Cs₂CaZnBr₆ (space group Fm3̄m); PET-OMat-S+D3(BJ) (machine-learned potential); shear modulus (VRH average): 12.47 GPa; polycrystalline Young's modulus (Hill): 32.34 GPa
silver indium selenide (space group P4/nmm); PBEsol; near-Fermi-level density of states (DOS, window half-width ≈ 0.2 eV): 0.287 states/eV per atom
Pt6InBi (space group P4/mmm), +1.5% uniaxial strain along [001]; PBE; length of lattice vector a: 4.079 angstrom; c-axis lattice parameter: 8.347 angstrom; ρ: 17.87 g cm⁻³; average nearest-neighbor distance ⟨dNN⟩: 2.870 angstrom; smallest first-neighbour distance of bismuth: 2.884 angstrom; longest center-to-vertex distance in the Bi coordination polyhedron: 2.972 angstrom
InGaZnO4 (space group R3m); HSEsol; calculated band-gap energy: 2.69 eV; vs experiment: InGaZnO4 (R-3m): band gap = 3.5 eV (single crystal)
RuCoAl₂ (space group I4/mmm), +1% uniaxial deformation along [100]; MACE-MPA-0 (machine-learned potential); strain-induced change in total energy: 1.169 meV/atom; uniaxial stress (+ tensile, − compressive): 2.962 GPa
LuTaO4 (space group I-4m2); PBE; ρ: 8.079 g cm⁻³; average nearest-neighbor distance ⟨dNN⟩: 2.019 angstrom; length of lattice vector a: 3.999 angstrom; c-axis lattice parameter: 10.79 angstrom; mean bond length between the Lu site and its 4 nearest neighbours: 2.124 angstrom; vs experiment: LuTaO4 (phase not stated): density = 9.75 g/cm³
MnCuP (space group P6̄2m); MACE-MPA-0 (machine-learned potential); shear modulus (VRH average): 41.24 GPa; polycrystalline Young's modulus (Hill): 101.8 GPa; elastic stiffness constant C11: 114.7 GPa; elastic stiffness constant C12: 33.81 GPa; elastic stiffness constant C13: 38.62 GPa; elastic stiffness constant C33: 122.2 GPa
Ag2FBr (space group Amm2), at 8 GPa; AM05; near-Fermi-level density of states (DOS, window half-width ≈ 0.2 eV): 0.047 states/eV per atom
copper(II) sulfide (space group P4₂/mmc), +1.6% uniaxial deformation along [100]; PW91; near-Fermi-level density of states (DOS, window half-width ≈ 0.2 eV): 0.386 states/eV per atom; average Fermi velocity: 6.280 10⁵ m/s
rock-salt tantalum carbide (space group Fm3̄m); r2SCAN; average volume per atom: 11.1 Å³/atom; vs experiment: volume = 11.04 Å³/atom (diffraction)
Pb₃HfNb₂O₉ (space group Cmmm); SevenNet-0 (machine-learned potential) (remark: without LO-TO splitting); highest Γ-point phonon frequency: 637 cm^-1
GeSc2Se2Te2 (space group I-4m2), -0.8% biaxial strain in the (001) plane; PBE; average volume per atom: 26.3 Å³/atom
ScPb2NbO6 (space group Amm2); PBEsol; calculated band-gap energy: 2.80 eV; vs experiment: ScPb2NbO6 (alloy, Pm-3m): band gap = 3.2 eV (optical absorption edge)
SnGeSeTe (space group Pmc21); r2SCAN+rVV10; CBM effective mass: 0.23 m_e
FeRu (space group P4/nmm), +3% biaxial strain in the (001) plane, other dimensions held; PBEsol (remark: doubtful); strain-induced change in total energy: 34.46 meV/atom
In₃GaSe₃S (space group P3m1); PBE+D3(BJ); CBM effective mass: 0.10 m_e
GaScN₂ (space group P3m1); PET-OMat-S (machine-learned potential); heat of formation: -1.05 eV/atom
cubic barium zirconate, -1% uniaxial deformation along [111]; HSE06@PBE; calculated band-gap energy: 4.98 eV; vs experiment: unstrained BaZrO3 (cubic perovskite, Pm-3m): band gap = 5.3 eV
Ni₂AgCuAl₂ (space group Amm2), +3.6% equibiaxial strain in (001), other strain components zero; PET-MAD-S 1.6 (machine-learned potential); strain-induced change in total energy: 31.77 meV/atom; half-trace of the in-plane stress tensor (compression negative): 8.593 GPa
Ge₂SSe (space group Pmc2₁); HSE06; calculated band-gap energy: 1.54 eV; vs experiment: Ge2SSe (alloy, Pnma): band gap = 1.38 eV (polarised absorption and photoreflectance)
MnNiV₂O₇ (space group C2); PBE (remark: not the ground state); heat of formation: -1.90 eV/atom
3R-molybdenum disulfide (space group R3m), at 1 GPa; LDA; lowest ω_opt(Γ) (< 0 if imaginary): 297.1 cm^-1
Mo₂SSe₂Te (space group P3m1), -2.25% strain along the [0001] axis, no transverse cell relaxation; LDA; calculated band-gap energy: 0.30 eV
InCu₇O₄ (space group C2/m); PBE; heat of formation: -0.41 eV/atom